Computed values

According to GGA-PBEsol, hexagonal ordered Ta0.25Nb0.75N (P-6m2, #187) (uniaxially strained by -0.75% along [0001]) has a volume of 10.6 Å³/atom.
At the PET-OMAD-S (machine-learned potential) level, cubic BiGaMo6 (Pm-3, #200) shows a volume of 15.9 Å³/atom.
At the CHGNet 0.3.0 (machine-learned potential) level, ZB GaAs shows a volume of 23.7 Å³/atom. As measured, it has a volume of 22.59 Å³/atom (diffraction).
At the PET-OMAD-S (machine-learned potential) level, CsCdBr3 (P63/mmc) (-1% uniaxial strain along [11-20]) shows a volume of 33.5 Å³/atom. Measurements on unstrained CsCdBr3 (P63mc) find a volume of 34.87 Å³/atom (293 K, diffraction).
According to rVV10, Pb2Cr2Te5 (P-3m1) has a volume of 29.8 Å³/atom.
At the LDA level, SiGe2N4 (P21/m) (+0.5% biaxial strain in the (001) plane) shows a volume of 11.4 Å³/atom.
At the GGA-PBEsol level, TiSi (Cmmm) (-0.5% biaxial strain in the (010) plane) shows a volume of 14.1 Å³/atom.
At the MACE-MPA-0 (machine-learned potential) level, cubic AgNa3O (Pm-3m, #221) ((001) plane strained biaxially by -0.8%) shows a volume of 20.7 Å³/atom.